Task: estimate the r2SCAN result for tetragonal Ga4Li3 (P-4m2, #115).
Answer: volume 15.9 Å³ per atom

Q: What does r2SCAN give for PtGeSe (Pca21)?
A: The calculated band gap is 0.61 eV.

Q: What does r2SCAN give for rhombohedral CuPt3B (R3c, #161)?
A: The density is 16.34 g/cm³, the cohesive energy is 5.61 eV/atom and the states at Fermi level is 0.389 per eV per atom.

Task: estimate the r2SCAN result for Al8C3N4 (R-3m).
Answer: bulk modulus 184 GPa

Task: estimate the r2SCAN result for Ni3GeSb (P-6m2).
Answer: formation energy -0.24 eV per atom

Task: estimate the PBEsol result for tetragonal GaMgY (P4/nmm, #129).
Answer: phonon-limited resistivity at 300 K along the best direction 40.48 μΩ cm, ratio of the highest to the lowest resistivity by direction 2.15, phonon-limited resistivity at 77 K by Ziman's formula 8.82 μΩ cm, rise of the phonon-limited resistivity with temperature at 300 K 0.35 % per K, Drude lifetime of the electrons at 300 K 12.4 fs and plasma energy in PBEsol 2.83 eV

Task: estimate the PBEsol result for tetragonal Ag2Pd2Lu3La2 (I4/mmm, #139).
Answer: density 9.87 g/cm³ and states at Fermi level 0.84 per eV per atom

Task: estimate the r2SCAN+rVV10 result for trigonal Sn2CrTlS6 (P-31m, #162).
Answer: hole mass in the heaviest direction 1.71 mₑ, holes' distance to the next band at their edge 0.31 eV, electrons' least distance to the next band, among the states near their edge 0.29 eV and holes' least distance to the next band, among the states near their edge 0.24 eV

Q: What does r2SCAN give for tetragonal BiSrO2I (I4mm, #107)?
A: The formation energy is -1.97 eV per atom.

Q: What does HSE06 give for trigonal PbSiTeO6 (P312, #149)?
A: The calculated band gap is 4.03 eV.

Q: What does HSE06 give for monoclinic HgPbBr4 (C2/m, #12)?
A: The calculated least direct gap is 3.02 eV.

Task: estimate the PBEsol result for hexagonal zirconium thallium carbide (Zr2TlC) (P6_3/mmc, #194).
Answer: phonon-limited resistivity at 300 K along the best direction 10.11 μΩ cm, ratio of the highest to the lowest resistivity by direction 5.97, phonon-limited resistivity at 77 K by Ziman's formula 1.97 μΩ cm, rise of the phonon-limited resistivity with temperature at 300 K 0.39 % per K, Drude lifetime of the electrons at 300 K 24.3 fs and plasma energy in PBEsol 3.79 eV

Q: What does rev-vdW-DF2 give for BeIBr (P3m1)?
A: The volume is 27.3 Å³ per atom.

Task: estimate the r2SCAN+rVV10 result for Li2ZrN2 (P-3m1).
Answer: magnetic moment 0.00 μB per atom

Task: estimate the r2SCAN result for monoclinic CrInCu2S4 (Pm, #6).
Answer: density 4.93 g/cm³, energy above competing phases 78 meV/atom and cohesive energy 3.82 eV/atom

Task: estimate the r2SCAN result for Ni2PtGe (I4/mcm).
Answer: density 12.73 g/cm³, energy above competing phases 9 meV/atom, cohesive energy 5.00 eV/atom and states at Fermi level 0.36 per eV per atom

Task: estimate the HSE06 result for orthorhombic sodium amide (NaNH2) (Amm2, #38).
Answer: calculated band gap 3.52 eV

Task: estimate the r2SCAN+rVV10 result for orthorhombic AlKSiS4 (I222, #23).
Answer: formation energy -1.24 eV per atom

Task: estimate the r2SCAN+rVV10 result for CsCdBr3 (P63/mmc) (remark: without LO-TO splitting).
Answer: highest zone-center phonon 187 cm⁻¹

Q: What does a learned potential, in random cells that it relaxed and DFT didn't give for hexagonal Cu7Sb (P-6m2, #187) (pair: Cu Sb)?
A: The ordering energy by a learned potential is 37 meV per atom.

Q: What does r2SCAN+rVV10 give for monoclinic PbRuC4N4 (P2_1, #4)?
A: The density is 3.44 g/cm³, the energy above competing phases is 251 meV/atom and the cohesive energy is 5.75 eV/atom.

Q: What does r2SCAN+rVV10 give for monoclinic MoNa2O3S (P2_1/m, #11)?
A: The static dielectric constant is 6.4.

Experiment gives Rh2Ca (Fd-3m) an electron–phonon coupling constant of 0.63 (polycrystal, by McMillan's formula, McMillan equation).
Task: estimate the linear response in r2SCAN result for cubic Laves phase Rh2Ca.
Answer: electron-phonon coupling λ 1.76

Q: What does r2SCAN+rVV10 give for tetragonal Al2NaKTe4 (I422, #97)?
A: The magnetic moment is 0.00 μB per atom.